Computed values

formula	space group	system	experiment	method	remark	top zone-centre optical mode [cm^-1]
Pb3Hg2S5	C2/m, no. 12	-	-	SevenNet-l3i5 (machine-learned potential)	without LO-TO splitting	240
AgAu8In3	R3m, no. 160	-	-	PET-OMat-S (machine-learned potential)	without LO-TO splitting	201
Ag3InSn2	P6/mmm	-	-	GGA-PBEsol	without LO-TO splitting	172
SbGaO2S	P4mm, no. 99	-	-	DFT-LDA	without LO-TO splitting	542
Ti3VSiC2	Cmcm	-	-	GGA-PBEsol	without LO-TO splitting	650
Y3Tl	Pm-3m, no. 221	-	-	HSE	without LO-TO splitting	169
TiSiC2	P63mc	-	-	MACE-MPA-0 (machine-learned potential)	without LO-TO splitting	635
RhCuPt3	I4mm, no. 107	-	-	PET-OMat-S (machine-learned potential)	without LO-TO splitting	189
Sr3Cd4Si2	C2/m	-	-	PET-MAD-S 1.6 (machine-learned potential)	without LO-TO splitting	253
C18H16S2	P21/c, no. 14	pressurized to 1.5 GPa	-	r2SCAN+D3(BJ)	without LO-TO splitting	3213
rock-salt SnP	Fm-3m	-	-	HSE	without LO-TO splitting	116
NbIrPb	F-43m	-	-	PET-OMat-S (machine-learned potential)	without LO-TO splitting	179
Ca3ScPt4	P4/mmm	-	-	SevenNet-0 (machine-learned potential)	without LO-TO splitting	204
LaP	Fm-3m	on the lattice of AmP	-	GGA-PBEsol	without LO-TO splitting	244
Ba2HgSe2F2	P-4m2, no. 115	-	-	WC	without LO-TO splitting	268
CoNi2Zn	P4/mmm, no. 123	-	-	GGA-PBEsol	without LO-TO splitting	280
rock-salt indium mononitride	-	biaxially strained by -1.6% in the (001) plane	InN (F-43m): highest zone-centre phonon = 457 cm⁻¹ (film, Raman scattering)	SevenNet-l3i5 (machine-learned potential)	without LO-TO splitting	325
Ni3Cu3Ga2	Pmmm, no. 47	-	-	GGA-PBEsol	without LO-TO splitting	272
Cd7SSe4Te2	R-3m, no. 166	-	-	MACE-MPA-0 (machine-learned potential)	without LO-TO splitting	201
La2PtGa10	I4/mmm, no. 139	-	-	MACE-MPA-0 (machine-learned potential)	without LO-TO splitting	241
BaAuP	I-4m2, no. 119	-	-	HISS	without LO-TO splitting	341
K2Ag3Br5	C2/m, no. 12	-	-	SevenNet-l3i5+D3(BJ) (machine-learned potential)	without LO-TO splitting	158
Co4P4Se3S	R3, no. 146	-	-	PET-OMat-S (machine-learned potential)	without LO-TO splitting	409
Ta2Nb3Ti2	R-3m, no. 166	-	-	HSE	without LO-TO splitting	223
Ba2CrNbO6	Fm-3m, no. 225	-	-	GGA-PBEsol	not the ground state; without LO-TO splitting	748
C6H3I3	P212121	-	-	r2SCAN+D3(BJ)	without LO-TO splitting	3194
RbBaRhF6	F-43m, no. 216	-	-	PET-MAD-S 1.6 (machine-learned potential)	without LO-TO splitting	537
KCu2AsO4	I222	-	-	GGA-PBEsol	without LO-TO splitting	713
Rh6ZnPt	Cmmm, no. 65	-	-	GGA-PBEsol	without LO-TO splitting	249
GaAl2BAs4	Imm2	-	-	PET-OMat-S (machine-learned potential)	without LO-TO splitting	707
CrNi2Ga	P4/mmm, no. 123	-	-	GGA-PBEsol	without LO-TO splitting	287
C6H8N2	P21/c, no. 14	pressurized to 1.5 GPa	-	rVV10	without LO-TO splitting	3069